[DFT (r2SCAN)] Ni5Si2 in Cccm: elastic shear modulus = 62 GPa, Young's modulus of elasticity = 171 GPa
[HSEsol] Ca3In2O6 in Pmc21: net spin moment = 0.0 μB/atom
[hybrid DFT (HSE06)] manganese antimonate (MnSb2O6) in P-31m: calculated lowest direct bandgap = 2.91 eV [lab value: MnSb2O6 (P321): band gap = 1.78 eV (nanostructure, photoacoustic spectroscopy)]
[HSE06+D3] Zn2TiON2 in Cmc21: cell volume per atom = 12 Å^3/atom
[r2SCAN+rVV10] BaAl2Te2Se2 in Cccm: elastic shear modulus = 15 GPa, Young's modulus of elasticity = 38 GPa
[HSE06+D3] Bi2Ga4S9 in P21/m: calculated band gap = 2.2 eV
[HSE06, as a correction to r2SCAN+rVV10] Cu2InAlS4 in I-4, (101) surface: ionization energy I from DFT-HSE06 = 6.13 eV, HSE06 electron affinity of the most stable surface = 3.87 eV
[r2SCAN+rVV10] stannite Cu2HgSnTe4, neutral Cu vacancy, Cu-rich growth conditions: defect formation enthalpy ΔHf = 0.3 eV
[DFT (r2SCAN)] AlSn15O32 in Fmmm, (001) surface: surface formation energy = 1.2 J m⁻²
[hybrid DFT (HSE06)] chalcopyrite zinc silicon arsenide: calculated lowest direct bandgap = 1.75 eV [lab value: smallest direct gap = 2.13 eV (chalcopyrite, 300 K, A transition, pseudodirect material)]
[r2SCAN+rVV10] GeSb3Te6 in P21/m: surface energy for the energetically favored orientation and termination = 0.18 J m⁻², work function Φ for the most stable facet and termination = 4.83 eV
[hybrid DFT (HSE06)] ZnPt7(SO4)8 in P-1: calculated band gap = 3.8 eV
[DFT (r2SCAN)] (211)-oriented CsCl-type MnRh surface: surface formation energy = 2.2 J m⁻²
[DFT (r2SCAN)] Y2Si in Pnma: K0 = 69 GPa
[DFT (r2SCAN)] ScHfOs2 in Fm-3m: K0 = 210 GPa
[r2SCANh] Zn8PdAl15O32 in C2/m: cell volume per atom = 9 Å^3/atom